Crystal  Space group  Case  observed  Theory  Remark  Result
dolomite calcium magnesium carbonate  R-3  -  formation enthalpy -2326.3 kJ/mol (dolomite, 298 K)  MS2  -  enthalpy of formation -2.20 eV atom⁻¹
orthoferrite SmFeO3  Pnma  on the r2SCAN+U structure  optical gap 2.06 eV  B3LYP  4f levels left out  calculated band gap 3.53 eV
zinc manganite  I4_1/amd  -  volume 10.80 Å³/atom (diffraction)  r²SCAN0  -  V/N 10.6 Å³/atom
natrotantite (Ta4Na2O11)  -  -  band gap 4.3 eV (powder)  revPBE  -  calculated band gap 3.49 eV
ZnNd2BaO5  I4/mcm  -  -  HSE  of the electrons alone, at long wavelengths  refraction index 2.04; birefringence Δn 0.0166
NaCl-type lutetium nitride  -  -  volume 13.53 Å³/atom (diffraction)  RPBE  -  V/N 13.8 Å³/atom
bismuth oxyiodate  Pca2_1  geometry optimized at the r²SCAN+rVV10 level  band gap 3.0 eV (powder, UV-vis diffuse reflectance)  DD-RSH-CAM with spin-orbit coupling  -  calculated band gap 4.02 eV
B1 potassium iodide  -  -  bulk modulus 12.2 GPa (NaCl structure, 298 K, from single-crystal elastic constants)  BLYP  -  K0 9 GPa
FeCr2O4  Fd-3m  -  shear modulus 104.9 GPa (chromite, spinel, single crystal, 298 K), C11 322.5 GPa (chromite, single crystal, 298 K), C12 143.7 GPa (chromite, single crystal, 298 K)  rev-vdW-DF2  -  isotropic shear modulus 59.6 GPa; orientation-averaged Young's modulus 162 GPa; orientation-averaged Poisson's ratio 0.355; stiffness matrix element C11 248 GPa; stiffness matrix element C12 155 GPa; stiffness matrix element C13 155 GPa
GaHfNi2  Fm-3m  -  a = 6.045 Å (diffraction)  LDA  -  unit-cell parameter a 5.939 Å
orthorhombic palladium diselenide  -  -  -  LDA  -  enthalpy of formation -0.31 eV atom⁻¹
SnMnCo2  Fm-3m  -  formation enthalpy -62.41 kJ/mol (powder, 298 K, high-temperature direct synthesis calorimetry)  rVV10  -  enthalpy of formation -0.05 eV atom⁻¹
heazlewoodite (trinickel disulfide)  -  -  -  r²SCAN0  -  spin magnetic moment μS on the nickel atom 1.24 μB
Cu2CoSnS4  I-42m  -  -  RPBE  in its own antiferromagnetic order  magnetization M 0.00 μB per atom
fluorite terbium dioxide  -  4f electrons treated as valence  optical gap 2.0 eV (for charge transfer from O 2p to Tb 4f, at an unstated temperature, by diffuse reflectance)  B3LYP  -  calculated minimum direct band gap 2.59 eV
scandium aluminate perovskite  Pnma  -  -  vdW-DF3-opt2  -  enthalpy of formation -3.52 eV atom⁻¹
rock-salt lanthanum monosulfide  -  -  -  HSE  -  isotropic shear modulus 41.8 GPa; orientation-averaged Young's modulus 108 GPa; orientation-averaged Poisson's ratio 0.293; stiffness matrix element C11 206 GPa; stiffness matrix element C12 27.5 GPa; stiffness matrix element C13 27.5 GPa
TiCu2Rb2S4  P4_2/mcm  at the r2SCAN geometry  optical gap 2.19 eV (at an unstated temperature, from optical measurements)  TASK  -  calculated band gap 2.22 eV
thulium phosphate  I4_1/amd  -  -  PBE+D3  the highest polar mode's  TO phonon frequency at Γ 1034 cm⁻¹
FeSO4  Pnma  -  a = 8.704, b = 6.801, c = 4.787 Å (293 K, diffraction, on the paper's own axes)  HSE  -  unit-cell parameter a 8.728 Å; unit-cell edge length b 6.858 Å; cell length c 4.836 Å
potassium ferrite  Pbca  -  -  PBE0  -  calculated band gap 5.53 eV
NdScO3  Pnma  -  -  LAK  -  isotropic shear modulus 87.5 GPa; orientation-averaged Young's modulus 224 GPa; orientation-averaged Poisson's ratio 0.280; stiffness matrix element C11 283 GPa; stiffness matrix element C12 113 GPa; stiffness matrix element C13 124 GPa
monoclinic europium phosphate  -  -  -  AM05  -  spin magnetic moment μS on the europium atom 6.07 μB
Cs2AgBiBr6  Fm-3m  -  C44 10.1 GPa (single crystal, 293 K, Brillouin light scattering)  BEEF-vdW  -  stiffness matrix element C33 28.2 GPa; stiffness matrix element C44 7.1 GPa; stiffness matrix element C66 7.1 GPa